Simulation summary

r2SCAN meta-GGA predicts that tetragonal AsGa2N (space group P-4m2) has a volume per atom of 16 Å3/atom.
GGA-PBEsol predicts that rhombohedral AgMg (space group R-3m) has a volume per atom of 18 Å3/atom. Measurements on AgMg (Pm-3m) find a volume of 18.16 Å³/atom (diffraction).
GGA-PBEsol gives hexagonal ordered Hf0.25Zr0.75N (space group P-6m2) a volume per atom of 12 Å3/atom.
GGA-PBEsol predicts that cubic Laves phase LaNi2 has a volume per atom of 16 Å3/atom. In experiments on it, the volume is 16.80 Å³/atom (diffraction).